We ran revTPSS on MgSnSeTe (P4/mmm) (+0.75% axial strain in the [110] direction) and found that its computed electronic band gap is 0.0 eV.

When IrRh3 (P-6m2) is calculated with RPBE, the computed electronic band gap is 0.0 eV.

We ran HSE06@PBE on rock-salt RbBr (Fm-3m) (at 1 GPa) and found that its computed electronic band gap is 5.5 eV. Experimentally, RbBr (rocksalt, Fm-3m) at ambient pressure has a band gap of 7.4 eV.

When rock-salt AgBr (Fm-3m) (biaxially strained by +1% in the (111) plane) is calculated with WC, the computed electronic band gap is 0.5 eV. As measured, unstrained AgBr (Fm-3m) has a band gap of 2.8 eV.

We ran LDA on ZrGeO4 (I-4m2) (biaxially strained by +4.5% in the (110) plane) and found that its computed electronic band gap is 2.7 eV.

We ran GGA-PBEsol on Cs3Cu8Se6 (C2/m) (+0.5% biaxial strain in the (001) plane) and found that its computed electronic band gap is 0.0 eV.

When BaNi2P2O8 (R-3) (biaxially strained by +1% in the (10-10) plane) is calculated with vdW-DF-cx, the computed electronic band gap is 1.5 eV.

We ran PBE0 on CuGaHfTiO6 (R3) and found that its computed electronic band gap is 3.1 eV.

When AgCu4As3S4 (Pm) is calculated with GGA-PBE, the computed electronic band gap is 0.0 eV.

We ran HSE on open-framework Si (Si24) and found that its computed electronic band gap is 1.1 eV. Experiment gives it a band gap of 1.29 eV (powder, optical absorption edge).

We ran HSE06@PBE on cadmium tin oxide (CdSnO2) (P4mm) (remark: doubtful: the step to a band edge, which was taken from another method's bands, may not hold here) and found that its computed electronic band gap is 1.1 eV.

When GeSi4C5 (R3m) (biaxially strained by +1.5% in the (0001) plane) is calculated with GGA-PBE, the computed electronic band gap is 1.6 eV.

We ran GGA-PBE on tin tungsten oxide (SnWO5) (Pm) (+1% biaxial (001) strain at constant perpendicular cell length) and found that its computed electronic band gap is 0.3 eV.

We ran HSE06@PBE on zinc oxide (ZnO) (constrained to the MgO lattice) and found that its computed electronic band gap is 2.6 eV. As measured, unstrained ZnO (P63mc) has a band gap of 3.4 eV (298 K).

We ran vdW-DF-cx on Pb9Si2C5 (Pm) and found that its computed electronic band gap is 0.0 eV.

We ran r2SCAN+rVV10 on AlB2As3 (P-3m1) (at 4.5 GPa) and found that its computed electronic band gap is 0.0 eV.

We ran GGA-PBEsol on barium lead oxide (Ba2PbO4) (Pbam) and found that its computed electronic band gap is 1.2 eV. In the lab, Ba2PbO4 (I4/mmm) shows a band gap of 1.45 eV (powder, diffuse reflectance).

When GaAlAsSb (P3m1) (-0.8% axial strain in the [0001] direction) is calculated with GW (G₀W₀@PBE), the computed electronic band gap is 0.8 eV.

When TaTiMoP3 (P3m1) is calculated with revPBE, the computed electronic band gap is 0.0 eV.

We ran GGA-PBEsol on Ag6AsPS6 (R3) (+2.4% axial strain in the [0001] direction) and found that its computed electronic band gap is 0.9 eV.

When MgSc2S4 thiospinel (input structure in space group I-42d) is calculated with MS2, the computed electronic band gap is 2.0 eV. Measurements on MgSc2S4 (Fd-3m) find a band gap of 3.0 eV (powder, 300 K, optical).

When Zn2As2O7 (C2/m) is calculated with PBE0@PBE, the computed electronic band gap is 4.5 eV.

When lead strontium titanium oxide (PbSrTi2O6) (P4mm) is calculated with PBE+U, the computed electronic band gap is 2.2 eV. In the lab, Pb0.5Sr0.5TiO3 (alloy) shows an optical gap of 3.55 eV (film).

We ran r2SCAN+rVV10 on ScBN2 (Pmn21) (constrained to the InBN2 lattice) and found that its computed electronic band gap is 1.4 eV.

When scandium gallium aluminum nitride (Sc2Ga3AlN6) (P3m1) is calculated with PBE0, the computed electronic band gap is 3.3 eV.

We ran LDA on tantalum tungsten molybdenum nitride (TaW3Mo2N6) (P3m1) and found that its computed electronic band gap is 0.0 eV.

We ran HSE on BiSbSeTe2 (R3m) (+1.5% biaxial strain in the (0001) plane) (remark: doubtful: the gap is so narrow that the bands may be crossed or inverted) and found that its computed electronic band gap is 0.1 eV.

When intermetallic Au5Al (R32) is calculated with GGA-PBE, the computed electronic band gap is 0.0 eV.

When NaGe3P3 (Pmc21) is calculated with HSE03, the computed electronic band gap is 1.6 eV. Experiment gives it an optical gap of 2.06 eV (at an unstated temperature, by diffuse reflectance).

When layered LiCoO2 (+1.5% axial strain in the [0001] direction) is calculated with r2SCANh, the computed electronic band gap is 3.2 eV.

We ran AM05 on ScTaO4 (I-4m2) and found that its computed electronic band gap is 2.7 eV.

We ran r²SCAN on Co4AlSiO8 (F-43m) and found that its computed electronic band gap is 0.0 eV.